Within r2SCAN meta-GGA, the (100) surface plane of Sn6Au2Pd (C2/m, No. 12) (10.1 Å slab) (remark: doubtful) is found to have a density of states within about 0.2 eV of the Fermi level of 0.513 states/eV per atom.
Within r2SCAN meta-GGA, the (010) surface of Ba6PN2 (C2/m) (4.1 Å film) is found to have a density of states within about 0.2 eV of the Fermi level of 0.495 states/eV per atom.
The (001) surface of Ca5Pd2 (C2/c) (7.6 Å film) was studied in HSE06 hybrid DFT, where its density of states within about 0.2 eV of the Fermi level equals 0.484 states/eV per atom.
Pd3Ti2 (Cmcm, No. 63) was studied in vdW-DF2, where its density of states within about 0.2 eV of the Fermi level equals 0.900 states/eV per atom.
Within r2SCAN meta-GGA, the (010) surface plane of FeRuLa2Si4 (Amm2, No. 38) (6.3 Å slab) is found to have a density of states within about 0.2 eV of the Fermi level of 0.530 states/eV per atom, a spin polarisation near the Fermi level of 9.29 % and a largest spin moment on one atom of 2.739 μB.
Within GGA-PBEsol, the (001) surface plane of GaAu6Mg5 (Immm, No. 71) (20.8 Å slab) is found to have a density of states within about 0.2 eV of the Fermi level of 0.270 states/eV per atom.
The (010) surface plane of InPt5 (Cmmm, No. 65) (17.9 Å slab) was studied in r²SCAN+D3(BJ)+SOC, where its density of states within about 0.2 eV of the Fermi level equals 0.893 states/eV per atom.
GeSeTe (C2/m) was studied in r²SCAN+D3(BJ), where its density of states within about 0.2 eV of the Fermi level equals 0.338 states/eV per atom.
D019 Fe3Ge was studied in r2SCAN meta-GGA, where its density of states within about 0.2 eV of the Fermi level equals 0.530 states/eV per atom, its spin polarisation near the Fermi level equals -12.49 % and its largest spin moment on one atom equals 2.485 μB. Experiment gives Fe3Ge (P63/mmc) an ordered moment of 2 μB (hexagonal kagome, Mn3Sn type, for Fe).
Within GGA-PBEsol, Au3Ag2 (P4/m) is found to have a density of states within about 0.2 eV of the Fermi level of 0.254 states/eV per atom.
A film, in (110) orientation, of VBaS3 (ca. 11 Å thick) was studied in SOGGA, where its density of states within about 0.2 eV of the Fermi level equals 0.645 states/eV per atom, its spin polarisation near the Fermi level equals 69.79 % and its largest spin moment on one atom equals 0.717 μB.
Within r2SCAN meta-GGA, the (110) surface plane of InZnNiPd (F-43m, No. 216) (8.7 Å slab) is found to have a density of states within about 0.2 eV of the Fermi level of 0.488 states/eV per atom.
Ga2Au2Y (I4/mmm, No. 139) was studied in r²SCAN+SOC, where its density of states within about 0.2 eV of the Fermi level equals 0.440 states/eV per atom.
A film, in (11-20) orientation, of Au4LaBa (slab thickness of about 7 Å, indexed in the ordered cell, Au atoms nearest the surface replaced with Cu) was studied in GGA-PBEsol, where its density of states within about 0.2 eV of the Fermi level equals 0.574 states/eV per atom.
The (10-10) surface of Hf2Pd3In (P-3m1) (8.0 Å film) was studied in HSE06 hybrid DFT, where its density of states within about 0.2 eV of the Fermi level equals 0.523 states/eV per atom.
Within r2SCAN meta-GGA, the (11-20) surface plane of Sn2In2AuSb (R-3m, No. 166) (10.7 Å slab) (remark: doubtful) is found to have a density of states within about 0.2 eV of the Fermi level of 0.492 states/eV per atom.